DFT results

[PBEsol] PtPd3SiGe3 in Pm: V/N = 16 A^3/atom
[PET-MAD-S 1.6 (machine-learned potential)] cubic Sn2K2O3: V/N = 21 A^3/atom; vs experiment: Sn2K2O3 (R-3m): volume = 21.28 Å³/atom (diffraction)
[PBE+D3] orthorhombic GeSiO4 in Cmmm: V/N = 9 A^3/atom
[PBEsol] Ga3AsSb2 in P3m1: V/N = 27 A^3/atom